DFT results

B20 MnSi [P213] / revTPSS / net magnetization: 0.50 μB/atom; vs observed: saturation moment per atom 0.2 μB (cubic B20, single crystal, SQUID magnetometry)
cubic perovskite LaCoO3, under 2.5 GPa / r²SCAN+rVV10 (remark: doubtful) / net magnetization: 0.31 μB/atom; vs observed: LaCoO3 (phase not stated): saturation moment per atom 0.14 μB (film, 10 K, epitaxially strained on LSAT(111))
GdPd4As6 [C2/c] / PBE+U / net magnetization: 0.65 μB/atom
FeCoPtNi [Pmm2], ε = +1.6% along [010], all other strain components zero / vdW-DF-C09 / net magnetization: 1.37 μB/atom; vs observed: unstrained Fe0.25Co0.25Ni0.25Pt0.25 (alloy, Fm-3m): saturation moment per atom 1.464 μB (magnetization isotherm at 50 K)
alpha-Sr2VO4, under biaxial strain of +0.75% in the (110) plane / optB86b-vdW / net magnetization: 0.12 μB/atom
LiAsCr4O8 [I-4m2], under biaxial strain of +1% in the (001) plane, other dimensions fixed / DFT-PBEsol / net magnetization: 0.00 μB/atom
NiCo2Ge [Fm-3m] / DFT-PBEsol / net magnetization: 0.55 μB/atom
Cr2OSI2 [Pmm2], at 1 GPa / r²SCAN+rVV10 / net magnetization: 1.00 μB/atom
Co2PdNi4 [R-3m], under biaxial strain of +2.4% in the (0001) plane, other dimensions fixed / DFT-PBE / net magnetization: 0.92 μB/atom
H4FeO2Cl2 [C2/m] / HSE03 / net magnetization: 0.44 μB/atom; vs observed: saturation moment per atom 0.4722 μB (in a saturating field, 4 K, static-field magnetization)
La2RuAlO6 [I4/m] / DFT (r2SCAN) / net magnetization: 0.10 μB/atom
TiFePt2Ni4 [Pmmm], with the lattice vectors of MnFePt2Ni4 / DFT-PBEsol / net magnetization: 0.62 μB/atom
rock salt FeO, under biaxial strain of +0.5% in the (001) plane / DFT-PBE / net magnetization: 2.00 μB/atom
L10 CoPt [P4/mmm] / DFT (r2SCAN) / net magnetization: 1.21 μB/atom; vs observed: net moment 1.2 μB/atom
WMoCo2 [Cmmm], on the lattice of TaMoCo2 / DFT (LDA) / net magnetization: 0.00 μB/atom
CsFeS2 [Immm], under biaxial strain of +3% in the (001) plane / DFT-PBE / net magnetization: 0.00 μB/atom